Simulation summary

Mg3Cs3Br7Cl2 (space group C2/m) | r²SCAN | E_f -2.06 eV per atom
BiNaSeTe (space group R3m) | SevenNet-0 (machine-learned potential) | bulk modulus K 29 GPa
WMoS2Se2 (space group Pm), sheet, 1 layer | LDA (remark: doubtful) | ionization potential 6.13 eV
NiTiSi2(001) surface (space group Pmmn), 14.5 Å slab | GGA-PBEsol | density of states within about 0.2 eV of the Fermi energy 0.596 states/eV per atom
beta-magnesium silicide | GGA-PBEsol | average volume per atom 21.1 Å³/atom [experiment: volume = 21.22 Å³/atom (diffraction)]
Al2CuNi(110) surface (space group P4/mmm), 8.3 Å slab | optB86b-vdW | theoretical band gap 0.00 eV
InAl(101) surface (space group P4/mmm), 7.7 Å slab | GGA-PBE | density of states within about 0.2 eV of the Fermi energy 0.422 states/eV per atom
ZrTi3VN5 (space group I4mm), (110) surface, 6.5 Å film | GGA-PBE | E_surf 1.10 J m⁻²
vacancy-ordered double perovskite cesium hexachlorostannate, substitutional Al on the Sn site, 1/4 substitution | MACE-MPA-0 (machine-learned potential) | ΔE_sub -1.23 eV
In2GaSb3 (space group P3m1), Sn substituting for Ga, 1 in 4 | PBE+D3(BJ) | density of states within about 0.4 eV of the Fermi energy 0.129 states/eV per atom
SiGe (space group Cm), Al substituting for Si (site 2 of 4), 1 in 16 | LDA (remark: doubtful: it includes the strain energy of another functional's geometry) | ΔE_sub 0.56 eV
α-GeTe (space group R3m) | PET-MAD-S 1.6 (machine-learned potential) | average volume per atom 27.8 Å³/atom [experiment: GeTe (Fm-3m): volume = 26.81 Å³/atom (diffraction)]
GeSc2Te4(100) surface (space group I-4m2), 5.9 Å slab | GGA-PBE | ionization potential 5.00 eV
ZnCdMg2O4 (space group R-3m), neutral Mg-on-Cd antisite, 32-atom cell, μi = μi(pure element) | SevenNet-0 (machine-learned potential) | ΔEf -3.21 eV
TaWC2 (space group Pmm2), neutral Ta vacancy, 32-atom cell | r²SCAN | average outward displacement of the defect's nearest neighbors 0.148 Å | maximum change in position of a host atom 0.173 Å
Sn3Ge2(100) surface (space group P4/mbm), 8.0 Å slab | GGA-PBEsol | density of states within about 0.2 eV of the Fermi energy 0.420 states/eV per atom
YOI (space group P4/nmm), sheet, 2 layers | LDA | ionization potential 6.46 eV
PtZrGe (space group F-43m) | GGA-PBE | theoretical widest band gap in the vicinity of the Fermi level 1.263 eV | theoretical E_gap (HOMO-LUMO) 1.263 eV
tantalum nitride, film, in (10-10) orientation,, ca. 8 Å thick | GGA-PBE | density of states within about 0.2 eV of the Fermi energy 0.405 states/eV per atom
NbSeTe (space group P63mc), isolated sheet, 1-layer slab | rev-vdW-DF2 | density of states within about 0.2 eV of the Fermi energy 1.036 states/eV per atom
PtLi(11-20) surface (space group P-6m2), 5.5 Å slab | GGA-PBE (remark: doubtful) | density of states within about 0.2 eV of the Fermi energy 0.294 states/eV per atom
IrAg (space group P4/mmm) | GGA-PBE (remark: doubtful) | largest atomic spin magnetic moment 0.001 μ_B
ReSnS4 (space group P-6m2), substitutional Cl on the S site (next to 3 Re), 1/16 substitution | PBE+D3(BJ) | ΔE_sub 1.23 eV
rock-salt silver chloride(110) surface, 9.6 Å slab | PBE+D3 | E_vac − E_CBM 4.52 eV [experiment: AgCl (Fm-3m): electron affinity = 3 eV]